Computed values

1. HfZrNbS6 in P3m1, +1.2% biaxial strain in the (0001) plane: PBE+D3(BJ) a-axis length 3.562 Å, c lattice constant 17.09 Å, ρ 4.905 g/cm3, average distance from each atom to its closest neighbor 2.528 Å, minimum first-shell distance around S 2.514 Å, longest S–X distance (X = first-shell neighbor) 2.544 Å
2. AlTaO4 in C2/m, +0.75% biaxial strain in the (001) plane: PBE a-axis length 12.36 Å, lattice constant b 3.841 Å, c lattice constant 6.490 Å, ρ 6.159 g/cm3, average distance from each atom to its closest neighbor 1.887 Å, minimum first-shell distance around O 1.823 Å [observed: AlTaO4 (C2/m): a = 12.135, b = 3.776, c = 6.449 Å (database entry for the structure in Z. Anorg. Allg. Chem. 596, on the paper's own axes); unstrained AlTaO4 (alumotantite, Pbcn): density 7.47 g/cm³]
3. RuCo4Ni2 in Cm: PBEsol a-axis length 10.81 Å, lattice constant b 2.483 Å, c lattice constant 6.090 Å, ρ 9.943 g/cm3, average distance from each atom to its closest neighbor 2.432 Å, lattice angle β of the conventional cell 111.9 degrees
4. HoFeCo3B in P6/mmm: PBE a-axis length 5.031 Å, c lattice constant 6.783 Å
5. Al1 As1 Ga1 Sb1 in R3m, +1.5% biaxial strain parallel to (0001): PBEsol a-axis length 4.234 Å, c lattice constant 20.33 Å, ρ 4.631 g/cm3, average distance from each atom to its closest neighbor 2.522 Å, minimum first-shell distance around Al 2.546 Å, longest Al–X distance (X = first-shell neighbor) 2.670 Å
6. Cu6 S5 Se1 in Cm: r²SCAN a-axis length 6.630 Å, lattice constant b 3.772 Å, c lattice constant 16.47 Å, ρ 5.003 g/cm3, average distance from each atom to its closest neighbor 2.215 Å, lattice angle β of the conventional cell 90.02 degrees
7. ordered Sn0.5Si0.5O2 in Cmmm, +1.5% biaxial strain parallel to (001): PBEsol a-axis length 6.370 Å, lattice constant b 6.533 Å, c lattice constant 2.928 Å, ρ 5.745 g/cm3, average distance from each atom to its closest neighbor 1.852 Å, minimum first-shell distance around Si 1.790 Å
8. TiGeO4 in P-4m2: PBE a-axis length 3.318 Å, ρ 4.973 g/cm3, average distance from each atom to its closest neighbor 1.860 Å
9. Al5 Co2 in P6_3/mmc, -3% biaxial strain parallel to (0001): r²SCAN a-axis length 7.377 Å, c lattice constant 7.636 Å, ρ 4.666 g/cm3, average distance from each atom to its closest neighbor 2.320 Å, minimum first-shell distance around Co 2.285 Å, longest Co–X distance (X = first-shell neighbor) 2.772 Å [observed: unstrained Al5 Co2 (D8_11 (Al5 Co2 type), P63/mmc): a = 7.66, c = 7.59 Å; unstrained Al5 Co2 (P63/mmc): density 4.329 g/cm³ (X-ray)]
10. Co1 Mn2 Ni1 in Pmmm: PBE a-axis length 2.509 Å, lattice constant b 3.555 Å, c lattice constant 5.024 Å, ρ 8.430 g/cm3, average distance from each atom to its closest neighbor 2.490 Å, minimum first-shell distance around Ni 2.509 Å
11. Ag1 Au2 In2 in P3m1: PBE+D3(BJ) a-axis length 3.046 Å, c lattice constant 25.16 Å, ρ 12.02 g/cm3, average distance from each atom to its closest neighbor 2.951 Å, minimum first-shell distance around Au 2.855 Å, longest Au–X distance (X = first-shell neighbor) 3.065 Å
12. InGa2AlO6 in Cm: PBEsol a-axis length 12.52 Å, lattice constant b 3.115 Å, c lattice constant 5.882 Å, ρ 5.595 g/cm3, average distance from each atom to its closest neighbor 1.859 Å, lattice angle β of the conventional cell 102.6 degrees
13. ordered MoSe0.75Te1.25 in Pm: rev-vdW-DF2 a-axis length 5.966 Å, lattice constant b 3.447 Å, c lattice constant 13.70 Å, ρ 7.418 g/cm3, average distance from each atom to its closest neighbor 2.624 Å, lattice angle β of the conventional cell 90.03 degrees
14. Cd1 Ga2 Ge1 N4 in I-4: PBEsol a-axis length 4.591 Å, c lattice constant 9.240 Å, ρ 6.488 g/cm3, average distance from each atom to its closest neighbor 1.943 Å, minimum first-shell distance around Ge 1.886 Å, longest Ge–X distance (X = first-shell neighbor) 1.886 Å
15. CdCl2, sheet: PBE a-axis length 3.902 Å, average distance from each atom to its closest neighbor 2.676 Å, geometric thickness (center to center of the outermost atoms) 2.889 Å
16. F7 Li2 Ni2 in Ima2: PBE+U a-axis length 10.45 Å, lattice constant b 6.768 Å, c lattice constant 7.421 Å
17. GeSi2N4 in Pm, at 10 GPa: PBEsol a-axis length 7.646 Å, lattice constant b 2.942 Å, c lattice constant 7.699 Å, ρ 4.080 g/cm3, average distance from each atom to its closest neighbor 1.739 Å, minimum first-shell distance around N 1.708 Å
18. delafossite copper indium oxide: r²SCAN a-axis length 3.312 Å, c lattice constant 17.38 Å, ρ 6.348 g/cm3, average distance from each atom to its closest neighbor 1.924 Å [observed: a = 3.292, c = 17.388 Å (delafossite)]
19. orthorhombic perovskite sodium tantalate in Pnma, pressure: 6 GPa: PBEsol a-axis length 5.466 Å, lattice constant b 7.678 Å, c lattice constant 5.376 Å, ρ 7.416 g/cm3, average distance from each atom to its closest neighbor 2.038 Å, minimum first-shell distance around Na 2.313 Å [observed: NaTaO3 (Pnma): a = 5.658, b = 7.931, c = 5.588 Å (diffraction, on the paper's own axes); NaTaO3 (perovskite type, Pnma) at ambient pressure: density 7.119 g/cm³ (X-ray cell volume)]
20. Al1 N6 Sc5 in C2/m, +1% biaxial strain parallel to (001): PBE a-axis length 10.02 Å, lattice constant b 4.514 Å, c lattice constant 6.263 Å, ρ 4.157 g/cm3, average distance from each atom to its closest neighbor 2.185 Å, minimum first-shell distance around Sc 2.195 Å
21. Ni2 Pd1 in C2/c, -1.6% biaxial strain parallel to (010): PBEsol a-axis length 4.381 Å, lattice constant b 7.787 Å, c lattice constant 4.387 Å, ρ 10.57 g/cm3, average distance from each atom to its closest neighbor 2.508 Å, minimum first-shell distance around Ni 2.503 Å
22. Cu2AsBr in P3m1: PBE+D3(BJ) a-axis length 3.944 Å, c lattice constant 17.99 Å, ρ 5.795 g/cm3, average distance from each atom to its closest neighbor 2.405 Å
23. CaMnTe2 in C2/m: PBE a-axis length 7.509 Å, lattice constant b 4.306 Å, c lattice constant 7.493 Å, ρ 5.096 g/cm3, average distance from each atom to its closest neighbor 2.996 Å, lattice angle β of the conventional cell 109.6 degrees
24. CaV4Sb12 in Im-3: PBE a-axis length 9.635 Å
25. Ni1 Pd1 in Pmmn: PBEsol a-axis length 2.652 Å, lattice constant b 3.591 Å, c lattice constant 5.307 Å, ρ 10.85 g/cm3, average distance from each atom to its closest neighbor 2.509 Å
26. Li16 N8 O1 Ta2 in R-3, +0.75% biaxial strain parallel to (0001): PBE a-axis length 6.025 Å, c lattice constant 25.32 Å, ρ 3.761 g/cm3, average distance from each atom to its closest neighbor 2.016 Å, minimum first-shell distance around O 1.952 Å, longest O–X distance (X = first-shell neighbor) 2.054 Å
27. Al1 As1 In1 Sb1 in Pmm2, +1.5% biaxial strain parallel to (100): PBE a-axis length 4.317 Å, lattice constant b 4.442 Å, c lattice constant 12.50 Å, ρ 4.688 g/cm3, average distance from each atom to its closest neighbor 2.657 Å, minimum first-shell distance around As 2.543 Å
28. Bi1 In1 Sb2 Te6 in Cm, +2% uniaxial deformation along [010]: PBE+D3(BJ) a-axis length 19.97 Å, lattice constant b 4.396 Å, c lattice constant 7.337 Å, ρ 6.946 g/cm3, average distance from each atom to its closest neighbor 3.009 Å, minimum first-shell distance around Sb 2.940 Å
29. Hf6CN5 in P-3m1: PBE a-axis length 3.222 Å, c lattice constant 15.77 Å, ρ 13.50 g/cm3, average distance from each atom to its closest neighbor 2.268 Å
30. TiCoCu2 in P4mm, at 1.5 GPa: PBEsol a-axis length 3.029 Å, c lattice constant 5.233 Å, ρ 8.088 g/cm3, average distance from each atom to its closest neighbor 2.443 Å, minimum first-shell distance around Cu 2.447 Å, longest Cu–X distance (X = first-shell neighbor) 3.029 Å
31. Co1 Cs2 Se2 in Ibam, +1.6% biaxial strain parallel to (100): PBEsol (remark: not the ground state) a-axis length 7.225 Å, lattice constant b 14.35 Å, c lattice constant 6.563 Å, ρ 4.710 g/cm3, average distance from each atom to its closest neighbor 2.871 Å, minimum first-shell distance around Co 2.409 Å
32. Hf1 O8 Ti1 Zr2 in Pmm2, pressure: 3 GPa: PBEsol a-axis length 3.531 Å, lattice constant b 4.973 Å, c lattice constant 7.006 Å, ρ 7.245 g/cm3, average distance from each atom to its closest neighbor 2.122 Å, minimum first-shell distance around O 2.081 Å